r2SCAN meta-GGA predicts that Ca2As3 in P2/c has a calculated density of 4.21 g cm⁻³, a ΔE vs. competing phases of 7 meV per atom and a crystal binding energy relative to isolated atoms of 3.59 eV per atom.
HSE06 hybrid DFT gives Ca5Si2N6 in C2/m a calculated VBM–CBM gap of 3.7 eV.
r2SCAN meta-GGA predicts that the (111) orthorhombic HfTaB2 surface in Amm2, #38 has a specific surface energy of 3.1 J m⁻².
r2SCAN meta-GGA gives orthorhombic Mn2FeCoP2 in Pmc2_1, #26 a largest atomic magnetic moment of 3.46 μB, a spontaneous magnetization of 0.00 T, a magnitude of the spin polarisation P at the Fermi energy of 0.00 % and a FM stabilisation energy against the most favourable competing order of -18 meV per magnetic atom.
Experimentally, LaGe2 (I41/amd) has a band gap of 0 eV (ThSi2 type (tI12), a metal, no gap). r2SCAN meta-GGA gives alpha-ThSi2-type lanthanum digermanide a calculated VBM–CBM gap of 0.0 eV.
the RPA on the volume (on r2SCAN's orbitals) predicts that tetragonal Cr4Al in I4/m, #87 has a RPA equilibrium volume of 12.70 Å³/atom.
derived from the RPA on the volume (on r2SCAN's orbitals) gives Fe4AlGe in P3m1 a theoretical density from the RPA equilibrium volume of 7.19 g cm⁻³.
r2SCAN meta-GGA predicts that La2InGa2 in P4/mbm has an incompressibility of 58 GPa.
r2SCAN+rVV10 gives TmNiGe3 in Cmmm a calculated density of 8.58 g cm⁻³, a ΔE vs. competing phases of -9 meV per atom and a total density of states (TDOS) at EF of 0.24 per eV per atom.
r2SCAN meta-GGA predicts that the (11-20) rhombohedral Ag6NiF12 surface in R-3, #148 has a specific surface energy of 0.3 J m⁻².
r2SCAN meta-GGA gives MgCo2Si in P4/mmm a volume per atom of 12 Å³/atom.
r2SCAN meta-GGA gives tetragonal MnCo2Ga3 in P4/mmm, #123 a magnetization μ_0M (r2SCAN) of 0.00 T.
Experimentally, Na3N (Pm-3m) has a volume of 26.37 Å³/atom (293 K, diffraction). r2SCAN meta-GGA predicts that cubic Na3N (trisodium nitride) in Pm-3m, #221 has a volume per atom of 26 Å³/atom.
r2SCAN meta-GGA gives Ti2V2C3 in C2/m a calculated density of 5.14 g cm⁻³, a ΔE vs. competing phases of -6 meV per atom, a crystal binding energy relative to isolated atoms of 6.75 eV per atom and a total density of states (TDOS) at EF of 0.38 per eV per atom.
r2SCAN+rVV10 predicts that the (10-1) monoclinic As16S17 surface in P2, #3 has a specific surface energy of 0.2 J m⁻².
r2SCAN meta-GGA predicts that the (0001) hexagonal La2RhSi3 surface in P6/mmm, #191 has a specific surface energy of 1.6 J m⁻².
HSE06 hybrid DFT predicts that triclinic Cr5(PO4)4 in P-1, #2 has a calculated direct gap Eg^dir of 2.89 eV, a calculated density of 3.53 g cm⁻³ and a ΔE vs. competing phases of 22 meV per atom.
derived from G0W0 from HSE06 gives rhombohedral ZnInSbTe in R3m, #160 an Eg(G0W0) − Eg(HSE06) of 0.27 eV.
r2SCAN meta-GGA gives the (111) orthorhombic Fe6GeB2 surface in Immm, #71 a specific surface energy of 1.9 J m⁻².
r2SCAN meta-GGA predicts that triclinic Li2SbS3 in P-1, #2 has a rigidity modulus of 10 GPa and a Young's modulus of 25 GPa.
r2SCAN meta-GGA gives tetragonal LiCu2P2 in I4/mmm, #139 a magnetic moment of 0.0 Bohr magnetons per atom.
In experiments on As2Te3 (monoclinic, C2/m), the density is 6.25 g/cm³. vdW-DF-cx predicts that β-diarsenic tritelluride has a calculated density of 6.46 g cm⁻³, a ΔE vs. competing phases of -11 meV per atom and a total density of states (TDOS) at EF of 0.01 per eV per atom.
r2SCAN meta-GGA gives trigonal Sc2In4O9 in P-3c1, #165 a calculated density of 6.18 g cm⁻³, a ΔE vs. competing phases of 41 meV per atom and a crystal binding energy relative to isolated atoms of 5.36 eV per atom.
r2SCAN meta-GGA gives monoclinic ZnRuO4 in P2/c, #13 a ΔHf of -1.1 eV per atom.
r2SCAN meta-GGA predicts that tetragonal Ti2CuSb3 in P-4m2, #115 (remark: the magnetic order is undecided) has a largest atomic magnetic moment of 0.17 μB, a spontaneous magnetization of 0.04 T, a magnitude of the spin polarisation P at the Fermi energy of 15 % and a FM stabilisation energy against the most favourable competing order of 0.0 meV per magnetic atom.
r2SCAN meta-GGA predicts that tetragonal Y3Cu2 in P4/mbm, #127 has a volume per atom of 24 Å³/atom.
r2SCAN meta-GGA predicts that CrRh5 in Cmmm has a magnetic moment of 0.2 Bohr magnetons per atom.
HSEsol gives monoclinic Rb2SnTe4 in P2_1/c, #14 a magnetic moment of 0.0 Bohr magnetons per atom.
r2SCAN meta-GGA gives La2Co2O3S2 in I4/mmm a magnetic moment of 0.0 Bohr magnetons per atom.
HSE06 hybrid DFT predicts that monoclinic SrMn4O8 in P2_1/c, #14 has a bulk modulus calculated with the HSE06 hybrid functional of 83 GPa, a HSE06 shear modulus G of 58 GPa, a modulus of elasticity (HSE06) of 141 GPa and a specific acoustic impedance of 27.56 MRayl.
PBEsol+DMFT at 600 K predicts that monoclinic La2TiN3 in C2/c, #15 has a spectral weight on magnetic ions normalised to the total at the poorer edge of the DMFT energy gap, assigned 0 if there is no gap or a broad band sets it of 0.00 %.
derived from the RPA on formation and cohesion (on r2SCAN's orbitals) gives orthorhombic Sr2La2O5 in Cmcm, #63 a random-phase approximation (RPA) formation energy E_f normalized per O atom of -5.91 eV.